Comparing methods with experiment: C44

Ni (Fm-3m): calculated: SevenNet-l3i5 (machine-learned potential) 123.8 GPa; r2SCAN meta-GGA 146.3 GPa; DFT-LDA 157.9 GPa; GGA-PBE 129.5 GPa; SevenNet-0 (machine-learned potential) 116.9 GPa; CHGNet 0.3.0 (machine-learned potential) 99.7 GPa; PET-OMat-S (machine-learned potential) 128.3 GPa; GGA-PBEsol 148.9 GPa | measured: 118.5 GPa (298 K)
UAl2 (Fd-3m): calculated: r2SCAN meta-GGA 11 GPa | measured: 54.8 GPa (cubic, single crystal, 298 K, ultrasonic pulse-echo)
Pb5Ge3O11 (P3): calculated: GGA-PBE 16.6 GPa; HSE06 hybrid DFT 18.5 GPa; r²SCAN0 21.4 GPa; GGA-PBEsol 18.6 GPa; RPBE 13.4 GPa; DFT-LDA 21.1 GPa; r2SCAN meta-GGA 20.3 GPa; optB88-vdW 19.9 GPa | measured: 22.4 GPa (298 K, ultrasonic pulse superposition); 22.3 GPa (298 K, ultrasonic)
C40 NbSi2 (P6422): calculated: GGA-PBE 133.1 GPa; r2SCAN meta-GGA 144 GPa; PET-OMat-S (machine-learned potential) 117 GPa; PET-OMAD-S (machine-learned potential) 112.2 GPa; GGA-PBEsol 138.6 GPa | measured: 145.3 GPa (single crystal, resonant ultrasound spectroscopy)
MgO (Fm-3m): calculated: r²SCAN+D3(BJ) 161.3 GPa; rev-vdW-DF2 146 GPa; PBE0 156 GPa; r2SCAN meta-GGA 158.6 GPa; CHGNet 0.3.0 (machine-learned potential) 87.73 GPa; GGA-PBEsol 144.4 GPa; revPBE+D3(BJ) 146.8 GPa; HSE06 hybrid DFT 156 GPa | measured: 156 GPa (cubic, single crystal, 298 K)
rhombohedral Bi (R-3m): calculated: r2SCAN meta-GGA 11.7 GPa; LAK 4.8 GPa; GGA-PBE 7.34 GPa; GGA-PBEsol 10.79 GPa; r²SCAN+D4 14.4 GPa; HSE06+D3 30.6 GPa; DFT-LDA 11.12 GPa; PBE0 16.1 GPa | measured: 11.23 GPa (single crystal, 298 K, adiabatic); 11.3 GPa (single crystal, 300 K); 11.2 GPa (trigonal, single crystal, 298 K, adiabatic); 11.5 GPa (α-As type)
rock-salt EuO: calculated: MACE-MPA-0 (machine-learned potential) 59.99 GPa; RPBE 53.9 GPa; DFT-LDA 61.4 GPa; r2SCAN meta-GGA 55.5 GPa; HSEsol 57 GPa; PBE0 56.6 GPa; HSE06 hybrid DFT 56.7 GPa; rVV10 54.5 GPa | measured: 54.2 GPa (single crystal, 78 K, ultrasonic velocities); 54 GPa (ultrasonic velocity)
C16 Zr2Ni: calculated: GGA-PBEsol 28.2 GPa; r²SCAN+D4 24.7 GPa; revTPSS 30.4 GPa; LAK 21 GPa; GGA-PBE 23.5 GPa; BEEF-vdW 22.7 GPa; DFT-LDA 30.6 GPa; r2SCAN meta-GGA 24.2 GPa | measured: 23.99 GPa (single crystal, 293 K); 24 GPa (CuAl2 (C16) type)
wulfenite (PbMoO4): calculated: DFT-LDA 26.9 GPa; r²SCAN0 27.8 GPa; AM05 24 GPa; B3LYP 23.1 GPa; GGA-PBEsol 25.92 GPa; r2SCAN meta-GGA 26.8 GPa; PBE0 25.1 GPa; HSE06 hybrid DFT 24.6 GPa | measured: 26.4 GPa (single crystal, 293 K)
AgLa (Pm-3m): calculated: PET-OMat-S (machine-learned potential) 18.68 GPa; PET-OMAD-S (machine-learned potential) 18.82 GPa; r2SCAN meta-GGA 22.05 GPa; CHGNet 0.3.0 (machine-learned potential) 7.86 GPa; MACE-MPA-0 (machine-learned potential) 22.03 GPa; GGA-PBEsol 23.89 GPa; GGA-PBE 21.71 GPa | measured: 20.9 GPa (270 K, elastic constant measurement)
Cr3Si (Pm-3n): calculated: r2SCAN meta-GGA 149 GPa; GGA-PBE 143 GPa; revPBE 139 GPa; GGA-PBEsol 154 GPa; optB88-vdW 134 GPa; OFR2 154 GPa; BLYP 119 GPa; DFT-LDA 158 GPa | measured: 129 GPa; 128.7 GPa (single crystal, ultrasonic wave speeds)
B1 LiBr: calculated: HSE06 hybrid DFT 20.5 GPa; r2SCAN meta-GGA 20.92 GPa; GGA-PBE 19.24 GPa; PBE0 20.5 GPa; DFT-LDA 22.14 GPa; vdW-DF3-opt2 20.9 GPa; GGA-PBEsol 19.89 GPa; optB86b-vdW 20.5 GPa | measured: 19.1 GPa (single crystal, 298 K)
zinc-blende HgTe: calculated: LAK 19.4 GPa; GGA-PBE 19.09 GPa; HSEsol 23.7 GPa; PBE+D3 18.7 GPa; HSE06 hybrid DFT 22.5 GPa; GGA-PBEsol 20.76 GPa; PBE0 22.5 GPa; DFT-LDA 22.25 GPa | measured: 20.4 GPa (single crystal, 290 K)
cobalt blue (CoAl2O4): calculated: r²SCAN+U 138 GPa | measured: 138.6 GPa (single crystal, ultrasonic)
CoTi (Pm-3m): calculated: EAM (force field) 87.65 GPa; GGA-PBE 68.07 GPa; r2SCAN meta-GGA 88.86 GPa; PET-OMat-S (machine-learned potential) 66.1 GPa; GGA-PBEsol 65.63 GPa | measured: 68 GPa (rectangular parallelepiped resonance)
ZnAl2O4 spinel (Fd-3m): calculated: SevenNet-0 (machine-learned potential) 122.5 GPa; r2SCAN meta-GGA 149 GPa; DFT-LDA 147 GPa; PBE0 151 GPa; GGA-PBEsol 139 GPa; PET-OMat-S (machine-learned potential) 137.9 GPa; HSE06 hybrid DFT 151 GPa; optB88-vdW 141 GPa | measured: 139 GPa (spinel, single crystal, 298 K, Brillouin scattering)